DFT results

Experimentally, unstrained ZrO2 (monoclinic, P21/c) has a smallest direct gap of 5.3 eV (electron energy loss spectroscopy). Calculations on ZrO2 [I4_1/amd] (lattice parameters set to TiO2 values) with PBE0 yield a computed smallest direct gap of 6.584 eV.
Calculations on In6P5As [C222] (biaxial ε∥ = -0.8%, (001) plane) with DFT (r2SCAN) yield a volume of 26 Å³ per atom.
With CHGNet 0.3.0 (machine-learned potential), we obtain for ScGa2AlO6 [R3] (biaxial ε∥ = -1%, (0001) plane) a volume of 10 Å³ per atom.
With DFT (r2SCAN), we obtain for YSc4N5 [R-3m] a hole mass (harmonic mean over directions) of 0.355 m_e.
Calculations on MnFe4Co3 [Cmm2] with MEAM (force field) yield a volume of 12 Å³ per atom.
Calculations on In2AlP2As [I-4m2] with GFN1-xTB (tight binding) yield an elastic constant C44 of 26.42 GPa.
With DFT-PBE, we obtain for CeZn5 [P6/mmm] (remark: doubtful: the pseudopotential, basis or grid may have caused an error) a density of states within about 0.2 eV of the Fermi level of 0.357 states/eV per atom, a spin polarisation near the Fermi level of 8.22 % and a largest spin moment on one atom of 1.018 μB.
Calculations on Hf3Si3N8 [R3] (+2.25% uniaxial strain parallel to [0001]) with GLLB-SC (remark: doubtful) yield an electron effective mass of 0.97 electron masses.